Calculated properties

Within r2SCAN+rVV10, WCoB in Pnma is found to have a V/N of 10.0 A^3/atom. Experimentally, it has a volume of 10.20 Å³/atom (diffraction). Within PBE, tetragonal Co1 Ir4 Os4 in I4/mmm, No. 139 is found to have a K_0 of 350 GPa. Within vdW-DF-cx, Ba2MgI6 in P-3 is found to have a magnetic moment of 0.00 Bohr magnetons per atom. SrVH2O in I4/mcm was studied in r²SCAN, where its magnetic moment equals 0.00 Bohr magnetons per atom. Within r²SCAN, cubic Ga3 Os1 Tb1 in Pm-3m, No. 221 is found to have a V/N of 17.4 A^3/atom. In experiments on it, the volume is 17.54 Å³/atom (diffraction). Within r²SCAN, triclinic Al2 B4 Ca2 O11 in P-1, No. 2 is found to have a high-frequency dielectric constant ε_∞ (r2SCAN) of 2.53. Within r2SCAN+U, trigonal Br6 Fe1 Ru1 in P312, No. 149 is found to have a V/N of 29.1 A^3/atom. Within r2SCAN+U, h-SmMnO3 is found to have a mass density of 6.40 g cm⁻³ and an energy above the lowest-energy combination of other phases of 45 meV per atom. Within r²SCAN, cubic Laves phase CaNi2 is found to have a mass density of 5.80 g cm⁻³, a cohesive energy of the solid of 3.92 eV per atom and a total density of states (TDOS) at E_F of 0.74 per eV per atom. Within r²SCAN, NaGeO2F in Pna21 is found to have a V/N of 10.4 A^3/atom. rhombohedral Rh2 S3 in R-3c, No. 167 was studied in HSE06, where its computed E_g equals 1.25 eV. Measurements on Rh2 S3 (orthorhombic, Pbcn) find a band gap of 0.8 eV (thermal gap). Within r²SCAN, Ba3Bi2TeO9 in P-3 is found to have a computed minimum direct band gap of 1.17 eV. Within HSE06, rhombohedral F6 Fe1 Sc1 in R-3, No. 148 is found to have a bandgap calculated with the HSE06 hybrid functional of 5.60 eV. monoclinic Fe2 Li2 O11 P3 in Cm, No. 8 (element: Li) was studied in PBE+U, where its avg. E_bind of Li in the lattice equals 4.03 eV per atom, its average potential vs. Li metal for complete Li removal equals 4.03 V and its (V_filled − V_empty)/V_empty for Li insertion equals 2.1 %. trigonal C3 Li2 Se1 in P-3m1, No. 164 was studied in r²SCAN, where its V/N equals 14.8 A^3/atom. Within r²SCAN, orthorhombic La2 O2 S1 in Pnnm, No. 58 is found to have a magnetic moment of 0.00 Bohr magnetons per atom.